{"formula": "Cu2La2SbP", "sg": "P-6m2, no. 187", "xc": "PET-OMat-S (machine-learned potential)", "remark": "without LO-TO splitting", "highest optical phonon frequency at Γ [cm⁻¹]": 260}
{"formula": "ScMgTlCl6", "sg": "P312, no. 149", "xc": "r²SCAN", "harmonic mean of the directional hole effective masses [m0]": 0.766}
{"formula": "Zr2TiBa3O9", "sg": "P-3m1, no. 164", "xc": "r²SCAN", "electron band mass [m0]": 0.69}
{"formula": "ordered AlP0.5Sb0.5", "sg": "Pmc21, no. 26", "case": "+1% (001) biaxial strain", "xc": "GGA-PBEsol", "volume [A^3/atom]": 24.9}
{"formula": "Pd5Ni", "sg": "P4/mmm", "xc": "HISS", "remark": "doubtful; without LO-TO splitting", "highest optical phonon frequency at Γ [cm⁻¹]": 242}
{"formula": "InGa2AlSb4", "sg": "P-42m", "xc": "LDA", "volume [A^3/atom]": 29.4}
{"formula": "Zn2HgCd3TeSe5", "sg": "Cm, no. 8", "xc": "GGA-PBEsol", "ΔH_f [eV atom⁻¹]": -0.49}
{"formula": "VNbO5", "sg": "Ama2, no. 40", "case": "+3.6% (001) biaxial strain", "xc": "MACE-MPA-0 (machine-learned potential)", "strain energy [meV per atom]": 7.677, "average in-plane stress (σ_xx + σ_yy)/2 (tensile > 0) [GPa]": 1.747}
{"formula": "Tl3IBr2", "sg": "Immm, no. 71", "xc": "LDA", "volume [A^3/atom]": 34.8}
{"formula": "MgCu2SiSe2Te2", "sg": "Fmm2, no. 42", "xc": "PET-OMat-S+D3(BJ) (machine-learned potential)", "lowest Γ-point phonon frequency excluding acoustic modes (imaginary reported as negative) [cm⁻¹]": 38.09}
{"formula": "Co2La2I", "sg": "P-6m2, no. 187", "xc": "v2-sregTM", "N(E) within ~0.2 eV of E_F [states/eV per atom]": 0.829}
{"formula": "hafnon (HfSiO4)", "xc": "SevenNet-l3i5 (machine-learned potential)", "volume [A^3/atom]": 11.0, "expt.": "volume 10.73 Å³/atom (diffraction)"}
{"formula": "As2S3", "sg": "Pnma, no. 62", "xc": "rev-vdW-DF2", "calculated band gap E_g [eV]": 1.03, "expt.": "As2S3 (monoclinic, P21/c): band gap 2.5 eV"}
{"formula": "BaCu2O2", "sg": "I41/amd", "case": "at 6 GPa", "xc": "LAK", "calculated direct band gap [eV]": 1.791}
{"formula": "CsO4Br", "sg": "F-43m, no. 216", "xc": "r²SCAN-L", "electron band mass [m0]": 0.73}
{"formula": "PtTiNb6", "sg": "Pm-3, no. 200", "xc": "GGA-PBEsol", "lowest Γ-point phonon frequency excluding acoustic modes (imaginary reported as negative) [cm⁻¹]": 110.1}
{"formula": "Be5CaAs4", "sg": "P-3m1, no. 164", "xc": "LAK", "harmonic mean of the directional hole effective masses [m0]": 0.311}
{"formula": "Au4Cu", "sg": "I4/mmm", "xc": "GGA-PBEsol", "compression modulus [GPa]": 174}
{"formula": "Zn4KP3", "sg": "R-3m, no. 166", "xc": "PET-OMat-S (machine-learned potential)", "lowest Γ-point phonon frequency excluding acoustic modes (imaginary reported as negative) [cm⁻¹]": 44.94}
{"formula": "FeInB2O6", "sg": "R-3, no. 148", "xc": "HSE", "remark": "not the ground state", "volume [A^3/atom]": 9.7}
{"formula": "Al2Te5", "sg": "Cmc21, no. 36", "xc": "HSE06+D3(BJ)", "volume [A^3/atom]": 29.9}
{"formula": "BiYOS2", "sg": "Ima2, no. 46", "xc": "GGA-PBEsol", "volume [A^3/atom]": 20.0}
{"formula": "ScBi3Se4Cl4", "sg": "Cm", "xc": "r²SCAN+D3(BJ)", "harmonic mean of the directional hole effective masses [m0]": 1.633, "frequency of the highest optical mode at Γ in the computed cell [cm⁻¹]": 288.2, "excess enthalpy over a mechanical mixture of P63mc BiSeCl and P63mc ScSeCl [meV per atom]": -6.622}
{"formula": "ordered Sr0.5Ca0.5Te", "sg": "R3m, no. 160", "xc": "GGA-PBEsol", "relative energy E_rel (reference: P4/mmm structure) [meV per atom]": 50.17}
{"formula": "KOsF6", "sg": "R-3m", "xc": "LDA", "electron band mass [m0]": 3.36}
{"formula": "NaGeO6I", "sg": "P312, no. 149", "case": "-3% biaxial strain in (0001), no Poisson relaxation", "xc": "r²SCAN+D3(BJ)", "calculated band gap E_g [eV]": 4.00}
{"formula": "Cd2Nb", "sg": "P6/mmm, no. 191", "xc": "GGA-PBEsol", "volume [A^3/atom]": 18.9}
{"formula": "Al4BSb5", "sg": "R3m", "xc": "optB88-vdW", "ΔH_f [eV atom⁻¹]": -0.01}
{"formula": "ordered Ge0.4Sn0.6", "sg": "R3m, no. 160", "case": "+1.5% (0001) biaxial strain", "xc": "LDA", "strain energy [meV per atom]": 4.321, "average in-plane stress (σ_xx + σ_yy)/2 (tensile > 0) [GPa]": 1.624}
{"formula": "CaInAlS4", "sg": "Cmcm", "xc": "GGA-PBEsol", "electron band mass [m0]": 0.26}
{"formula": "Ag2In2TeS3", "sg": "C2", "xc": "HSE", "calculated direct band gap [eV]": 1.295}
{"formula": "ZnSr2O2Br2", "sg": "C2/m, no. 12", "case": "-0.5% (100) biaxial strain", "xc": "GGA-PBEsol", "remark": "without LO-TO splitting", "highest optical phonon frequency at Γ [cm⁻¹]": 686}